Compound & Symmetry & System & lab value & Method & Remark & Formation energy [eV per atom] \\
\hline
tricalcium divanadate & C2/m & - & Ca3V2O8 (R3c): formation enthalpy = -3782.5 kJ/mol (298 K) & PBE+U & - & -3.0 \\
GaAlAs2 & P4/mmm & - & - & PET-OMat-S (machine-learned potential) & - & -0.1 \\
NbTiPb$_2$O$_6$ & Amm2 & - & - & MACE-MPA-0 (machine-learned potential) & doubtful: it relaxed to a cell whose proportions differ from the given one's by over 8% & -2.3 \\
SnSi$_5$C$_4$Ge$_2$ & P3m1 & - & - & PET-OMat-S (machine-learned potential) & - & 0.3 \\
GeSiN$_2$O & Cm & - & - & DFT (LDA) & doubtful: it includes the strain energy of another functional's geometry & -1.4 \\
SnTiCaBaO$_6$ & I-4 & - & - & DFT (PBE) & doubtful: it includes the strain energy of another functional's geometry & -2.5 \\
laitakarite (Bi$_4$Se$_3$) & R-3m & - & - & SCAN & doubtful: it includes the strain energy of another functional's geometry & -0.2 \\
TiZrBa$_2$O$_6$ & P4/mmm & - & - & DFT (PBE) & doubtful: it includes the strain energy of another functional's geometry & -3.2 \\
ScGaO3 & C2/m & - & - & MACE-MPA-0 (machine-learned potential) & - & -2.9 \\
HfAl$_2$SrO$_6$ & R32 & - & - & DFT (LDA) & doubtful: it includes the strain energy of another functional's geometry & -3.4 \\
NiPtPd$_2$Si$_4$ & Pm & - & - & SCAN & doubtful: it includes the strain energy of another functional's geometry & -0.6 \\
2H-carborundum & P6$_3$mc & hexagonal wurtzite as starting point & SiC (phase not stated): formation enthalpy = -65.3 kJ/mol (298 K) & PBE+D2 & doubtful: it includes the strain energy of another functional's geometry & -0.3 \\
AlInGa2O6 & P-3m1 & - & - & DFT (PBE) & - & -1.9 \\
MgSnSeTe & P-6m2 & - & - & DFT (LDA) & - & -0.4 \\
RbCs$_2$Cl$_3$ & I4/mmm & - & - & SevenNet-l3i5 (machine-learned potential) & - & -2.0 \\
InBAsSb & Pmm2 & - & - & DFT (PBEsol) & - & 0.3 \\
ZrO2 & Pca21 & - & ZrO2 (monoclinic, P21/c): formation enthalpy = -1100.6 kJ/mol (298 K) & PW91 & doubtful: it includes the strain energy of another functional's geometry & -3.5 \\
Tl2Ga2S3Se & Pm & - & - & PBE+D3(BJ) & doubtful: it includes the strain energy of another functional's geometry & -0.4 \\
L12 PdAu3 & Pm-3m & - & PdAu3 (alloy, Fm-3m): formation enthalpy = -32 kJ/mol (298 K, direct reaction calorimetry) & DFT (PBE) & - & -0.1 \\
ScGa$_3$B$_2$N$_6$ & P3m1 & - & - & PET-OMAD-S (machine-learned potential) & doubtful: it includes the strain energy of another functional's geometry & -0.1 \\
Al$_4$P$_2$AsSb & P-42m & - & - & DFT (r2SCAN) & - & -0.5 \\
Mn2Sb2Te5 & P-3m1 & - & - & rev-vdW-DF2 & - & 0.0 \\
WTaSi$_2$ & R-3m & - & - & DFT (PBE) & - & 0.3 \\
MgZnO2 & C2/m & - & - & DFT (PBE) & - & -2.0 \\
Zr$_2$SeTe$_3$ & Pm & - & - & r2SCAN+D3(BJ) & - & -1.2 \\
Al$_2$Co$_6$Gd$_3$ & Im-3m & - & - & PBE+U & - & -0.3 \\
TiZr$_2$HfO$_8$ & P-4m2 & - & - & DFT (PBEsol) & - & -3.4 \\
Si$_2$CGe & R3m & - & - & r2SCAN+SOC & doubtful: it includes the strain energy of another functional's geometry & 0.3 \\
FeCoB$_2$ & Amm2 & - & - & SevenNet-l3i5 (machine-learned potential) & - & -0.4 \\
SnSi$_3$Ge$_4$ & Amm2 & - & - & LAK & doubtful: it includes the strain energy of another functional's geometry & 0.1 \\
L12 Fe3Ga & Pm-3m & - & - & DFT (PBE) & - & -0.1 \\
GeSiO$_4$ & P-42$_1$m & - & - & DFT (PBE) & - & -2.1 \\